Simulation summary

Task: estimate the HSEsol result for HgTe (#216).
Answer: computed band-gap energy 0.00 eV
Experiment gives HgTe (F-43m) a band gap of 0 eV (a semimetal, at an unstated temperature).

Task: estimate the HSE06, corrected for spin-orbit coupling result for beta-pyrochlore RbOs₂O₆.
Answer: computed band-gap energy 0.00 eV
Experiment gives it a band gap of 0 eV (a metal, no gap).

Task: estimate the HSE06+D3 result for alpha-BiTaO₄.
Answer: computed band-gap energy 4.55 eV
When BiTaO4 (phase not stated) is measured, the band gap is 2.6 eV.

Q: What does B3LYP give for La2O2(SO4) (C2/c)?
A: The computed band-gap energy is 7.04 eV.
In the lab, it shows a band gap of 5.3 eV (monoclinic).

Q: What does HSEsol give for CsOH (#36)?
A: The computed band-gap energy is 5.46 eV.

Task: estimate the HSE06, corrected for spin-orbit coupling result for weissbergite (TlSbS₂).
Answer: computed band-gap energy 2.12 eV
Measurements on TlSbS2 (P-1) find a band gap of 1.54 eV (300 K, indirect, electroabsorption).

Task: estimate the r2SCANh result for cubic Cs₂AgInCl₆ (geometry: r2SCAN-rVV10).
Answer: computed band-gap energy 2.32 eV

Q: What does CAM-B3LYP give for cotunnite-type PbBr₂ (geometry: r2SCAN-rVV10)?
A: The computed band-gap energy is 6.75 eV.
When it is measured, the optical gap is 3.93 eV (8 K, two-photon excitation spectroscopy).